{"formula": "TiPt3", "sg": "I4/mmm", "case": "(100) surface, 5.8 Å film", "lab value": "TiPt3 (Pm-3m): work function = 5.02 eV (single crystal, (111) face, ultraviolet photoelectron spectroscopy)", "xc": "HSE06", "E_vac − EF [eV]": 4.70}
{"formula": "Zr5In", "sg": "Cmmm", "case": "(100) surface, 6.6 Å film", "xc": "r2SCAN", "E_vac − EF [eV]": 3.77}
{"formula": "Hf1 O4 W1", "sg": "I41md", "case": "(110) slab, 4.8 Å thick film", "xc": "PBEsol", "E_vac − EF [eV]": 4.37}
{"formula": "CrMn2Ga", "sg": "P4/mmm", "case": "(110) surface, 4.0 Å film", "xc": "HSE06", "E_vac − EF [eV]": 4.26}
{"formula": "Ga1 Re1 Si1", "sg": "P4/nmm", "case": "(110) slab, 11.2 Å thick film", "xc": "HSE06", "remark": "doubtful", "E_vac − EF [eV]": 4.26}
{"formula": "WPt3", "sg": "Pmmn", "case": "(001) surface, 9.7 Å film", "xc": "HSE06", "E_vac − EF [eV]": 5.31}
{"formula": "Pd1 Zn3", "sg": "I4/mmm", "case": "(100) slab, 9.2 Å thick film", "xc": "LDA", "E_vac − EF [eV]": 4.74}
{"formula": "Au5Al", "sg": "P-62m", "case": "(10-10) surface, 17.2 Å film", "xc": "r2SCAN", "E_vac − EF [eV]": 4.87}
{"formula": "Au1 Ir2 La3 Mg3", "sg": "P-62m", "case": "(10-10) slab, 19.6 Å thick film", "xc": "r²SCAN+SOC", "E_vac − EF [eV]": 2.38}
{"formula": "SiTe (silicon monotelluride)", "sg": "P-3m1", "case": "2D sheet, 4-layer", "xc": "rVV10", "remark": "doubtful", "E_vac − EF [eV]": 4.03}
{"formula": "Ca3 Mg4 Sc1", "sg": "P4/mmm", "case": "(110) slab, 13.4 Å thick film", "xc": "r²SCAN+D3(BJ)", "E_vac − EF [eV]": 3.27}
{"formula": "CaScCu2Ga2", "sg": "P-3m1", "case": "(11-20) surface, 6.4 Å film", "xc": "PBEsol", "E_vac − EF [eV]": 4.06}
{"formula": "HfB (hafnium monoboride)", "sg": "Cmcm", "case": "(001) slab, 9.6 Å thick film", "xc": "HSE06", "E_vac − EF [eV]": 3.24}
{"formula": "Ge1 Pt5", "sg": "C2/m", "case": "(110) slab, 4.5 Å thick film", "xc": "PBEsol", "E_vac − EF [eV]": 5.57}
{"formula": "Ca1 Pt1 Zn3", "sg": "Cmcm", "case": "(110) slab, 15.4 Å thick film", "xc": "PBEsol", "E_vac − EF [eV]": 4.00}
{"formula": "Bi1 Ti1", "sg": "P4/nmm", "case": "2D sheet, 3-layer", "xc": "r2SCAN", "E_vac − EF [eV]": 4.35}
{"formula": "In6 Mg5 Sr1", "case": "slab cut parallel to the (010) plane, film thickness ca. 7 Å, Miller indices {110} in the underlying tetragonal lattice, Sn substitution at the outermost In positions", "xc": "MGGAC", "E_vac − EF [eV]": 4.20}
{"formula": "Pt2 Rh2 Ti3", "sg": "C2/m", "case": "(001) slab, 18.8 Å thick film", "xc": "SG4", "E_vac − EF [eV]": 4.34}
{"formula": "Ga2 La1 Ni1 Rh1", "sg": "P4/nmm", "case": "(100) slab, 8.5 Å thick film", "xc": "LDA", "E_vac − EF [eV]": 4.09}
{"formula": "Bi1 O6 Ru2", "sg": "P-31m", "case": "(11-20) slab, 5.2 Å thick film", "xc": "BLYP", "E_vac − EF [eV]": 5.07}
{"formula": "Zr3PtCu2Al3", "sg": "P-62m", "case": "(10-10) surface, 17.0 Å film", "xc": "r²SCAN+SOC", "E_vac − EF [eV]": 3.27}
{"formula": "ScTiIrNi", "sg": "F-43m", "case": "(110) surface, 8.8 Å film", "xc": "rev-vdW-DF2", "E_vac − EF [eV]": 4.03}
{"formula": "MoRu2Ni2", "sg": "I4mm", "case": "(110) surface, 3.7 Å film", "xc": "PBEsol", "E_vac − EF [eV]": 4.82}
{"formula": "Cd2 Gd1", "sg": "P6/mmm", "case": "(11-20) slab, 9.8 Å thick film", "xc": "HSE06", "E_vac − EF [eV]": 3.89}